Calculated properties

| Crystal | Symmetry | System | Functional | Remark | Result | experiment |
|---|---|---|---|---|---|---|
| SrCaY2Au4Zn4 | C2/m | -1.2% biaxial strain in the (001) plane | HSE | doubtful: the average over energy may be far from the value at the Fermi level itself, and can even change the other way | density of states within about 0.4 eV of the Fermi energy 0.518 states/eV per atom | - |
| ScInN2 | C2/m | +2.4% uniaxial strain along [001] | HSE | - | theoretical lowest direct bandgap 2.636 eV | - |
| Cd3MgSeTe3 | Pmm2 | - | HSE | - | theoretical lowest direct bandgap 1.782 eV | - |
| Li7TaO6 | R3 | biaxially strained by -1.5% in the (11-20) plane | HSE06+BSE | - | E_b^exc of the direct-exciton ground state 1.878 eV; lowest bright exciton energy 4.852 eV; n_BSE(589 nm) 1.953 | - |
| Lu4N2Te2Se | C2/m | - | r²SCAN | - | mean atomic volume 23.4 Å³/atom | - |
| TaNb3AsBi3 | Pmm2 | uniaxial strain ε = +1.2% along [010] | r²SCAN | without LO-TO splitting | top zone-centre optical mode 238 cm^-1 | - |
| Sr2AsI | R-3m | +3% [1-100] uniaxial strain, lateral dimensions fixed | r²SCAN | - | min. optical phonon freq. at Γ (imag. as negative) 49.23 cm^-1 | - |
| MoPtS2Te2 | P3m1 | - | r2SCAN+SOC | - | total magnetic moment per atom 0.39 μB/atom | - |
| MgSn5 | P-6m2 | - | r²SCAN | - | (ρλ)_c 11.40 10⁻¹⁶ Ω m² | - |
| AlAsSiS | P3m1 | - | PBEsol0 | - | theoretical lowest direct bandgap 3.301 eV | - |
| Li3SeO4F | P-43m | - | GGA-PBEsol | doubtful | directionally averaged hole effective mass (harmonic mean) 2.679 m0 | - |
| Mg6NiPtPd4 | I4/mmm | uniaxial strain ε = +0.8% along [001] | r2SCAN+SOC | - | density of states within about 0.4 eV of the Fermi energy 0.288 states/eV per atom | - |
| AlB2N3 | Cm | at 4 GPa | DFT-LDA | - | mean atomic volume 8.2 Å³/atom | - |
| Al2B3P5 | Imm2 | - | HSE | - | theoretical lowest direct bandgap 0.884 eV | - |
| zinc blende MgTe | - | - | PET-OMat-S (machine-learned potential) | - | mean atomic volume 34.5 Å³/atom | MgTe (P63mc): volume = 33.00 Å³/atom (diffraction) |
| Y2GaC | R-3m | - | r2SCAN+SOC | - | mean atomic volume 21.3 Å³/atom | - |